DFT results

- Co₆Ge₂ScU₃ in P3m1: PBEsol D_calc 12.51 g/cm3, average nearest-neighbor distance 2.501 Å, cell length a 5.060 Å, lattice parameter c 7.528 Å, average nearest-neighbor distance around U (CN = 16) 2.907 Å, average nearest-neighbor distance around Sc (CN = 16) 2.924 Å
- GeSiO4 in Cmmm, S substituting for O (next to 2 Ge and 1 Si), 1 in 32: HSE06 cell length a 6.167 Å, unit-cell parameter b 6.150 Å, lattice parameter c 2.777 Å, avg. dopant–NN distance (3 neighbors) 2.083 Å, relative change in volume per atom 3.364 %
- NbPtTaTe₆ in Cm: LDA (remark: doubtful: it includes the strain energy of another functional's geometry) E_f -0.35 eV/atom
- AsLa₈S₃Se₄ in R3̄m, neutral La vacancy defect (next to 1 As, 2 S and 3 Se), simulation box of 32 atoms: r²SCAN+D3(BJ) DOS near EF (about ±0.4 eV) 0.460 states/eV per atom
- HfSSe₃Sn in Pm: r²SCAN+D3(BJ) cell length a 6.163 Å, unit-cell parameter b 3.736 Å, lattice parameter c 6.612 Å, D_calc 6.180 g/cm3, average nearest-neighbor distance 2.613 Å, conventional unit-cell parameter β 92.00 degrees
- NiCu2Al in I-4m2: LDA Debye temperature ΘD from the average sound velocity 435.8 K
- Ba6PdN in C2/m, Pb substituting for Pd, 16.7% Pb: r²SCAN cell length a 7.803 Å, unit-cell parameter b 13.53 Å, lattice parameter c 7.497 Å, avg. dopant–NN distance (6 neighbors) 3.450 Å, relative change in volume per atom 0.669 %
- BaFS(100) surface in C2/m, t_film = 8.8 Å: HSE06 calculated smallest direct gap 2.827 eV; vs expt.: bulk BaFS (C2/m): band gap 2.7 eV (optical reflectance)
- AlCu₃Ga₂Te₆ in P31m: PET-OMat-S (machine-learned potential) cell volume per atom 28.4 Å^3/atom
- monoclinic P₂W(010) surface, t_film = 9.4 Å: r²SCAN average nearest-neighbor distance 2.384 Å, geometric slab thickness excluding atomic radii 8.098 Å, minimum atomic pair distance r_min 2.203 Å
- PSb in P1̄, ultrathin sheet, 4-layer-thick film: HSE06+D3(BJ) calculated energy band gap 0.00 eV
- GaPdRu₂Sc₄(112̄0) surface in R3̄m, t_film = 11.4 Å: HSE06 WF 3.84 eV